Simulation summary

Na5Li3 (Im-3m), Mg substituting for Na (next to 8 Na), 1 in 20; r²SCAN (remark: doubtful); ΔE$_{sub}$ 0.3 eV
Ag7Cu2 (P-1); HSE; calculated VBM–CBM gap 0.0 eV
Ag5Al4 (I4/mmm), neutral C interstitial, 27-atom cell; r2SCAN+D3(BJ); density of states within about 0.4 eV of the Fermi energy 0.304 states/eV per atom
Rh4Co (I4/m), (110) surface, 8.3 Å film; r²SCAN; density of states within about 0.2 eV of the Fermi energy 1.387 states/eV per atom; spin polarization near the Fermi level -12.17 %; maximum spin magnetic moment on a single atom 2.296 μB
wolframite-type NiMoO$_4$ (P2/c), Sb$_{Ni}$, substituted fraction x = 1/4; r²SCAN; calculated width of the largest electronic gap close to E$_F$ 0.496 eV; calculated gap between the highest occupied and lowest unoccupied levels 0.000 eV [observed: undoped NiMoO4 (P2/c): band gap = 1.7 eV (polycrystal, 295 K, optical reflectance edge)]
CaPt$_2$AlSi (P4/nmm), (100) surface plane, 8.3 Å thick; GGA-PBEsol; density of states within about 0.2 eV of the Fermi energy 0.482 states/eV per atom
Zr$_5$NbB$_5$ (C2/m); r²SCAN; ΔE$_f$ -0.5 eV per atom
SrZnGa (Imm2), (010) surface plane, 11.3 Å thick; GGA-PBEsol; electron work function 3.9 eV
Cd$_5$HgS$_3$Se$_3$ (P3m1), Mn$_{Cd}$ (site 1 of 5), substituted fraction x = 1/15; r²SCAN; length of lattice vector a 4.244 Å; cell length c 20.76 Å; ⟨d⟩ from the doped site to its 4 NNs 2.485 Å; change in average atomic volume -0.794 %
HfZrN$_2$ (Pmmn), Na$_{Hf}$, substituted fraction x = 1/8; HSE; density of states within about 0.4 eV of the Fermi energy 0.207 states/eV per atom
SrHfP$_2$O$_8$ (C2/m), Ge$_{P}$, substituted fraction x = 1/6; r2SCAN+D3(BJ); ΔE$_{sub}$ 5.2 eV
AuNTi$_3$ (Pm$\bar{3}$m), neutral N vacancy, 35-atom simulation cell; GGA-PBEsol; density of states within about 0.4 eV of the Fermi energy 0.966 states/eV per atom; total magnetization of the cell 0.000 μB; maximum spin magnetic moment on a single atom 0.000 μB
PtTa$_2$Se$_6$, Mo$_{Ta}$ in a sheet, substituted fraction x = 1/6; GGA-PBEsol (remark: doubtful); electron work function 4.8 eV
MgScRhZn (F-43m); GGA-PBEsol; elastic stiffness coefficient c$_{44}$ 55.72 GPa; isotropic Poisson ratio (VRH) 0.340; longitudinal sound speed in the polycrystalline material 5.035 km/s; polycrystalline transverse sound velocity 2.479 km/s; Debye temperature derived from elastic moduli 327.2 K
CaCo$_2$Si$_2$N (I4/mmm), O$_{N}$, substituted fraction x = 1/5; HSE (remark: doubtful: it includes the strain energy of another functional's geometry); ΔE$_{sub}$ -2.4 eV
Cs2LuAgCl6 (Fm-3m), neutral Lu vacancy, 40-atom cell; HSE; calculated width of the largest electronic gap close to E$_F$ 4.000 eV; calculated gap between the highest occupied and lowest unoccupied levels 0.797 eV; total magnetization of the cell 3 μB; maximum spin magnetic moment on a single atom 0.423 μB
Ta$_2$V$_3$Mo (R$\bar{3}$m), Ta$_{V}^{0}$, relative to the pure elements, supercell of 24 atoms; r²SCAN; formation enthalpy 0.5 eV
TaNb$_2$Al$_9$ (C2/m); PET-OMat-S (machine-learned potential) (remark: without LO-TO splitting); ω$_{max}$(Γ) 350 1/cm
Sr4ZnHg3O8 (R-3m); GGA-PBEsol; directionally averaged hole effective mass (harmonic mean) 1.239 m_e; formation energy referenced to the R$\bar{3}$m phases of SrZnO$_2$ and SrHgO$_2$ 6.417 meV atom⁻¹
BaScCuTe$_3$ (P2$_1$/m), (010) surface plane, 8.5 Å thick; GGA-PBEsol; conduction band minimum below the vacuum level 3.5 eV
BaSrCoVO$_6$ (F$\bar{4}$3m); PET-OMat-S (machine-learned potential) (remark: doubtful: the cell and its end members may not have kept one structure); formation energy referenced to the Fm$\bar{3}$m phases of Sr$_2$CoVO$_6$ and Ba$_2$CoVO$_6$ 18.38 meV atom⁻¹
Sn$_5$Ge$_7$ (P2), V$_{Sn}^{0}$ (site 4 of 4), 24-atom supercell; HSE; density of states within about 0.4 eV of the Fermi energy 0.201 states/eV per atom
ScAsTe (Pnma), (010) surface plane, 3.9 Å thick; DFT-LDA; electron work function 5.0 eV
Ru$_3$Ir (P$\bar{6}$m2); vdW-DF-cx; calculated VBM–CBM gap 0.0 eV
LaScZn8Ga4 (C2/m); PET-OMat-S (machine-learned potential); ΔE$_f$ -0.3 eV per atom
Pb$_2$In$_3$GaO$_8$ (R$\bar{3}$m); r²SCAN; ΔE$_f$ -1.7 eV per atom
MgZnO$_2$ (P3m1), In$_{Zn}$, substituted fraction x = 1/9; PET-OMAD-S (machine-learned potential); ΔE$_{sub}$ 1.1 eV
TaMo$_3$Ge$_7$Si (Pm); GGA-PBEsol; density of states within about 0.4 eV of the Fermi energy 0.238 states/eV per atom
V$_{15}$Rh (Pm$\bar{3}$m), Rh$_{V}^{0}$ (site 2 of 4), 32-atom supercell; optB88-vdW; density of states within about 0.4 eV of the Fermi energy 1.284 states/eV per atom
pyrochlore In$_2$Ge$_2$O$_7$, Y$_{In}$, substituted fraction x = 1/8; GGA-PBEsol; calculated width of the largest electronic gap close to E$_F$ 1.510 eV; calculated gap between the highest occupied and lowest unoccupied levels 1.510 eV [observed: undoped In2Ge2O7 (C2/m): band gap = 4.43 eV]
Pd$_7$InSb$_2$ (I4/mmm); GGA-PBEsol (remark: without LO-TO splitting); ω$_{max}$(Γ) 213 1/cm
B$_2$BiFO$_4$ (P3$_2$), substitutional Zn impurity at the B site (next to 1 F and 3 O), 1/6 substitution; TM; calculated width of the largest electronic gap close to E$_F$ 3.104 eV; calculated gap between the highest occupied and lowest unoccupied levels 0.581 eV [observed: undoped B2BiFO4 (P32): band gap = 4.43 eV (powder, 295 K, UV-Vis diffuse reflectance)]